Formula & Symmetry & Case & Theory & Remark & Result & measured \\
\hline
zinc peroxide & P4$_2$/mnm, tetragonal & - & DFT-r2SCAN & - & volumetric mass density 5.170 g/cm^3; mean NN distance 1.921 angstrom; cell length a 4.568 angstrom; unit cell dimension c 2.999 angstrom; minimum pair distance r$_{min}$ around Zn sites 1.921 angstrom & ZnO2 (Pa-3): density 5.5 g/cm³ \\
titanium diselenide & P6$_3$/mmc, hexagonal & - & r²SCAN+D3(BJ) & - & cell volume per atom 22.1 Å^3/atom & TiSe2 (P-3m1): volume 21.60 Å³/atom (diffraction) \\
Lu$_2$RhCuGe$_4$ & Amm2, orthorhombic & - & vdW-DF2 & doubtful: it includes the strain energy of another functional's geometry & formation energy from the elements -0.24 eV per atom & - \\
strontium stannate & Imma, orthorhombic & +3.6% [010] uniaxial strain & DFT-PBEsol & - & E$_{strain}$ 10.19 meV atom⁻¹; longitudinal stress in uniaxial tension (+) or compression (−) 6.752 GPa & - \\
TiAgGe$_2$ & P4/nmm, tetragonal & - & HSE03 & - & density of states within about 0.2 eV of the Fermi energy 0.465 states/eV per atom & - \\
NaCrF$_6$ & Fm$\bar{3}$m, cubic & - & DFT-PBEsol & - & total magnetic moment per atom 0.12 μ_B/atom & - \\
Nb$_3$Te$_2$ & I4/mmm, tetragonal & +1.5% [110] uniaxial strain & r²SCAN+rVV10 & - & density of states within about 0.2 eV of the Fermi energy 0.480 states/eV per atom & - \\
H$_4$PdO$_2$I$_2$ & Pmna, orthorhombic & under 2.5 GPa & r²SCAN+rVV10 & - & median optical transition energy 2.554 eV & - \\
Mo3TiTe8 & C2/m & - & rev-vdW-DF2 & - & density of states within about 0.4 eV of the Fermi energy 0.528 states/eV per atom & - \\
rhodium & Fm$\bar{3}$m, cubic & ε$_{biax}$ = +2% in the (110) plane & MEAM (force field) & - & E$_{strain}$ 18.43 meV atom⁻¹; average in-plane normal stress (+ tensile, − compressive) 10.43 GPa & - \\
ordered CdS$_{0.8}$Se$_{0.2}$ & R3m, rhombohedral & +1% equibiaxial strain in (0001), other strain components zero & DFT-r2SCAN & - & calculated direct band gap 1.152 eV & - \\
Pb$_3$ZnSSe$_3$ & Amm2, orthorhombic & - & GW (G0W0@HSE06) & - & calculated direct band gap 1.106 eV & - \\